Calculations on Pt4AlGe3 in Pm, No. 6 with PBEsol yield a calculated band gap Eg of 0.00 eV. Calculations on SrLiBi in P6_3/mmc, No. 194 with mTASK yield a calculated band gap Eg of 2.11 eV. With HSE06, we obtain for AlB2-type WB2 in P6/mmm, No. 191 a calculated band gap Eg of 0.00 eV. As measured, WB2 (P63/mmc) has a band gap of 0 eV (metallic, no gap). Calculations on MgGeN2 in I-42d (at 6 GPa) with RS-DDH yield a calculated band gap Eg of 4.54 eV. In the lab, MgGeN2 (Pna21) shows a band gap of 4.28 eV (film, optical transmittance). Calculations on BeCd2ZnSe4 in R3m, No. 160 (cell parameters taken from BeCd2ZnS4) with HSE06 yield a calculated band gap Eg of 2.23 eV. Calculations on YScAu in I4mm with AM05 yield a calculated band gap Eg of 0.00 eV. Calculations on NaAlSe2 in C2, No. 5 (+2.4% axial strain in the [010] direction) with PBEsol yield a calculated band gap Eg of 2.69 eV. Calculations on YInO3 in Pnma (+3% biaxial strain in the (001) plane, other dimensions held) with r2SCAN yield a calculated band gap Eg of 3.02 eV. Measurements on unstrained YInO3 (P63cm) find a band gap of 3.8 eV (powder, diffuse reflectance edge). Calculations on SiSSe in Cc, No. 9 with HSE12s yield a calculated band gap Eg of 3.75 eV. With HSE06, we obtain for SrAl in Pm-3m a calculated band gap Eg of 0.00 eV. Calculations on NaPtPS4 in I4/mcm, No. 140 with EV93 yield a calculated band gap Eg of 1.72 eV. With WC, we obtain for Rb2PbCd2Se4 in C2/m, No. 12 (+2% axial strain in the [010] direction) a calculated band gap Eg of 1.21 eV.